Nb2Fe3Ga (P63/mmc) was studied in r2SCAN, where its computed energy band gap equals 0.00 eV. Within r2SCAN+rVV10, Zr3C2 (R-3m) is found to have a computed energy band gap of 0.00 eV. Within HSE06, ZnIn2SnSb4 (I-42m) is found to have a computed energy band gap of 0.41 eV. Within TASK, Cd4ZnSe5 (R3m) is found to have a computed energy band gap of 2.00 eV. Within HSE06, BaCdAsF (P4/nmm) is found to have a computed energy band gap of 1.66 eV. In2AlP3 (I-4m2) was studied in HSE06, where its computed energy band gap equals 2.12 eV. Within G0W0 with spin-orbit coupling, cadmium gallium selenide (CdGa2Se4) (I4/m) is found to have a computed energy band gap of 2.23 eV. In experiments on CdGa2Se4 (defect chalcopyrite, I-4), the band gap is 2.43 eV (298 K). α-aluminum oxide was studied in r2SCAN, where its computed energy band gap equals 7.19 eV. When it is measured, the band gap is 9.0 eV (sapphire, 300 K). Within r2SCANh, Rb2Mo3O10 (C2/c) is found to have a computed energy band gap of 4.72 eV. Within r2SCAN+rVV10, AlI2Cl5 (Pmn21) is found to have a computed energy band gap of 1.73 eV. Within HSE06, MgHg2CdTe4 (I-4) is found to have a computed energy band gap of 1.15 eV. Cu2AlBSe4 (I-4) was studied in an optimally tuned hybrid with spin-orbit coupling, where its computed energy band gap equals 2.85 eV. AgBiO2 (P21/m) was studied in DD-RSH-CAM with spin-orbit coupling, where its computed energy band gap equals 2.81 eV. Within r2SCAN, ScZr2Ga2 (P4/mbm) is found to have a computed energy band gap of 0.00 eV. 2H-silver gallium oxide (P63/mmc) was studied in r2SCAN, where its computed energy band gap equals 1.13 eV. In the lab, AgGaO2 (R-3m) shows an optical gap of 2.38 eV (optical onset). Within HSE06, MgB2C2 (Pnnm) is found to have a computed energy band gap of 2.25 eV. PbGe3Te4 (R3m) was studied in HSE06, where its computed energy band gap equals 0.86 eV. Within G0W0 with spin-orbit coupling, BaWN3 (P21/c) is found to have a computed energy band gap of 2.29 eV. Bi3W2SbO12 (P1) was studied in r2SCAN+rVV10, where its computed energy band gap equals 1.92 eV. Within HSE06, BaZn2(AsO4)2 (P21/c) is found to have a computed energy band gap of 5.20 eV. Sc2SnTe4 (C2/m) was studied in HSE06, where its computed energy band gap equals 0.38 eV. RbAgNb4P2S20 (P1) was studied in HSEsol, where its computed energy band gap equals 2.33 eV. Within r2SCAN+rVV10, CdAlSbS (R3m) is found to have a computed energy band gap of 0.64 eV. CsCuHfTe3 (P21/m) was studied in HSE06, where its computed energy band gap equals 0.69 eV. Within HSE06, Ti2SnO6 (P42/mnm) is found to have a computed energy band gap of 3.27 eV. sodium orthosilicate (Na4SiO4) (P-1) was studied in HSE06, where its computed energy band gap equals 5.04 eV. Within HSE06, SmMoO4Cl (C2/m) (remark: 4f levels left out) is found to have a computed energy band gap of 4.05 eV. Within G0W0 with spin-orbit coupling, orthorhombic perovskite calcium hafnate is found to have a computed energy band gap of 6.81 eV. Tl2BaO2 (R-3m) was studied in DD-r2SCANH with spin-orbit coupling, where its computed energy band gap equals 2.73 eV. stannite-type copper magnesium tin selenide was studied in r2SCAN, where its computed energy band gap equals 0.22 eV. Within HSE06, La3WO7 (Cmcm) is found to have a computed energy band gap of 1.08 eV. RuMo2Se4 (P-1) was studied in G0W0 with spin-orbit coupling, where its computed energy band gap equals 0.98 eV. In experiments on RuMo2Se4 (Chevrel phase, R-3), the band gap is 1.3 eV.